AlTi₅ [#187], at 10 GPa by DFT (LDA) -> mean atomic volume 15.0 Å³/atom
HfIr₂Zn [#225] by MS0 -> mean atomic volume 15.0 Å³/atom
InAl₅PAs₅ [#25] by GFN1-xTB (tight binding) -> mean atomic volume 22.2 Å³/atom
ordered K₀.₅Na₀.₅Mg₀.₂₅Zn₀.₇₅P [#42] by DFT-PBEsol -> polycrystalline transverse sound velocity 2.617 km s⁻¹, Debye temperature ΘD from the average sound velocity 312.2 K
NaLiSrSiO₄ [#82] by RPA@r²SCAN -> E_f -2.85 eV per atom
hcp titanium by DFT-HSE06 (remark: without LO-TO splitting) -> highest optical phonon frequency at Γ 176 cm^-1
alpha-WSnO₄, (001) biaxial strain, ε = +1.5% by DFT-HSE06 -> mean atomic volume 14.1 Å³/atom [measured: unstrained WSnO4 (Pnna): volume = 13.65 Å³/atom (diffraction)]
Ga₂S₃ (gallium(III) sulfide) [#70] by DFT-HSE06 -> calculated Eg^dir 1.650 eV [measured: Ga2S3 (Cc): band gap = 3.2 eV]